DFT results

Formula	Symmetry	System	measured	Theory	Remark	Result
rhombohedral Ga7NP3As3	R3m, rhombohedral	-	-	DFT (PBEsol)	-	volume per atom 19.9 A^3/atom
trigonal CsGeSbI6	P312, trigonal	at a pressure of 3 GPa	-	HSE06 hybrid DFT	-	calculated band gap 2.67 eV
NaAgF6	R-3	-	-	DFT-LDA	-	relative permittivity ε_r (electronic contribution, averaged over directions) 3.027; direction-averaged n(0) 1.740; birefringence (n_e − n_o) -0.011; lowest zone-center optical phonon frequency (negative if imaginary) 99.12 cm^-1
RbYIn2F6	R3	at 3 GPa	-	HSE06 hybrid DFT	without LO-TO splitting	highest Γ-point phonon frequency 464 cm^-1
PbSiGe6	I-4	+2% biaxial strain in the (001) plane	-	r2SCAN meta-GGA	-	volume per atom 24.9 A^3/atom
Cu3AsS4	P-43m	-	Cu3AsS4 (Pmn21): volume = 18.27 Å³/atom (diffraction)	OFR2	-	volume per atom 18.1 A^3/atom
trigonal W5Mo	P-3m1, trigonal	-	-	SevenNet-0 (machine-learned potential)	-	volume per atom 16.2 A^3/atom
monoclinic KVBr6	C2/m, monoclinic	-	-	N12	doubtful	direction-averaged hole mass m_h (harmonic mean) 2.158 m₀
cubic CuZnBi	F-43m, cubic	-	-	RPA@r²SCAN	doubtful: it includes the strain energy of another functional's geometry	formation enthalpy 0.05 eV/atom
rhombohedral MgLu2RhO6	R-3, rhombohedral	-	-	SevenNet-l3i5 (machine-learned potential)	-	elastic stiffness constant C44 44.22 GPa; Hill-averaged Poisson ratio 0.299; polycrystalline longitudinal elastic wave velocity v_l 4.851 km s⁻¹; transverse elastic wave velocity in the polycrystal 2.597 km s⁻¹; Debye characteristic temperature from elastic data 378.0 K
monoclinic InAu2Sb	Pm, monoclinic	uniaxial strain ∥ [010]: +1.5%	-	r2SCAN meta-GGA	-	lattice constant a 4.102 Å; length of lattice vector b 3.987 Å; cell parameter along the c axis 5.575 Å; volumetric mass density 11.79 g/cm³; ⟨d_NN⟩ 2.803 Å; smallest first-neighbour distance of antimony 2.810 Å
tetragonal SrAuZn3	I4mm, tetragonal	-	-	DFT (PBEsol)	-	bulk elastic modulus 66 GPa